compound; space group; method; result; measured
LiCu2VS4; P222; HSE06; theoretical lowest direct bandgap 2.24 eV; -
monoclinic Ba2BiTaO6; -; r2SCANh; "theoretical lowest direct bandgap 3.54 eV; calculated density 8.06 g/cm³"; Ba2BiTaO6 (R-3): band gap = 3.2 eV (film, 40 nm, optical absorption)
GaPON2; C2/m; HSE06; "theoretical lowest direct bandgap 3.59 eV; theoretical band gap including spin-orbit coupling 3.41 eV; calculated density 5.14 g/cm³; ΔE vs. competing phases 172 meV/atom"; -
KInSb4; Fdd2; HSE06; theoretical lowest direct bandgap 0.89 eV; -
HgTe6; C2/c; HSE06; theoretical lowest direct bandgap 0.65 eV; -
Ba3Ir2O9; P63/mmc; HSE06; "theoretical lowest direct bandgap 2.19 eV; calculated density 7.61 g/cm³; ΔE vs. competing phases -16 meV/atom"; -
Ce2CdN2Se2; P42/nmc; HSE06; "theoretical lowest direct bandgap 1.95 eV; calculated density 6.66 g/cm³; ΔE vs. competing phases 77 meV/atom"; -
Li5HfTa6O12F3; P-6c2; HSE06; theoretical lowest direct bandgap 1.71 eV; -
orthorhombic calcium silicon nitride; -; HSE06; theoretical lowest direct bandgap 4.86 eV; optical gap = 4.5 eV (at an unstated temperature, by diffuse reflectance)
Ge3SiO8; Pmmm; HSE06; "theoretical lowest direct bandgap 4.42 eV; theoretical band gap including spin-orbit coupling 4.42 eV"; -
AlNb2O6; P42/mnm; HSE06; "theoretical lowest direct bandgap 1.64 eV; theoretical band gap including spin-orbit coupling 1.59 eV"; -
K2Li2SrBi2; R-3m; HSE06+D3; "theoretical lowest direct bandgap 1.14 eV; calculated density 4.79 g/cm³; ΔE vs. competing phases 53 meV/atom"; -
ilmenite-type lithium niobate; -; r2SCANh; "theoretical lowest direct bandgap 5.33 eV; theoretical band gap including spin-orbit coupling 5.33 eV; calculated density 4.44 g/cm³; ΔE vs. competing phases 33 meV/atom"; "LiNbO3 (R3c): smallest direct gap = 3.8 eV (single crystal, optical absorption), optical gap = 3.83 eV (optical absorption); LiNbO3 (trigonal, R3c): density = 4.64 g/cm³ (X-ray density)"
orthorhombic cadmium metastannate; -; HSE06; theoretical lowest direct bandgap 2.57 eV; optical gap = 3.0 eV (at an unstated temperature)
GaAlI4; P212121; HSE06; theoretical lowest direct bandgap 4.04 eV; -
SrTi2SnO6; R32; r2SCAN; theoretical lowest direct bandgap 1.52 eV; -
Ra2TiSi2O8; P4bm; HSE06; "theoretical lowest direct bandgap 5.81 eV; theoretical band gap including spin-orbit coupling 5.72 eV"; -
Ge2Si; Cmc21; HSE06; "theoretical lowest direct bandgap 0.82 eV; theoretical band gap including spin-orbit coupling 0.70 eV; calculated density 4.39 g/cm³; ΔE vs. competing phases 26 meV/atom"; -
thallium(I) oxide; P-3m1; HSE06+D3; "theoretical lowest direct bandgap 1.04 eV; calculated density 10.69 g/cm³; ΔE vs. competing phases -43 meV/atom"; Tl2O (R-3m): density = 10.45 g/cm³
PbSn3O8; P2; HSE06; theoretical lowest direct bandgap 2.25 eV; -
Rb6Si8O19; C2; HSE06; "theoretical lowest direct bandgap 5.32 eV; theoretical band gap including spin-orbit coupling 5.31 eV"; -
NaAg5Si3O9; P212121; HSE06; theoretical lowest direct bandgap 2.61 eV; -
Cu7MgGe8O24; P2/m; HSE06; theoretical lowest direct bandgap 3.94 eV; -
LaBiTc2O10; P1; HSE06; "theoretical lowest direct bandgap 3.22 eV; theoretical band gap including spin-orbit coupling 3.23 eV"; -
Hg2CdZnTe4; I-42m; HSE06; theoretical lowest direct bandgap 0.84 eV; -
CuGaCl4; P-42c; HSE06; "theoretical lowest direct bandgap 3.86 eV; theoretical band gap including spin-orbit coupling 3.77 eV"; -
YPtAsO6; P312; HSE06; theoretical lowest direct bandgap 4.41 eV; -
KYSnS4; P21/c; HSEsol; "theoretical lowest direct bandgap 2.00 eV; theoretical band gap including spin-orbit coupling 1.99 eV; calculated density 3.81 g/cm³; ΔE vs. competing phases 46 meV/atom"; -
hexagonal Li3P; P63/mmc; r2SCAN+rVV10; theoretical lowest direct bandgap 2.50 eV; -
Mg3NiO4; Pm-3m; r2SCAN+U+rVV10; theoretical lowest direct bandgap 4.31 eV; -
selenium; P2/c; r2SCAN+rVV10; theoretical lowest direct bandgap 1.06 eV; Se (P3221): smallest direct gap = 1.95 eV (at an unstated temperature)
Y2RhTa3O6F12; P-3; HSE06; "theoretical lowest direct bandgap 4.69 eV; theoretical band gap including spin-orbit coupling 4.65 eV"; -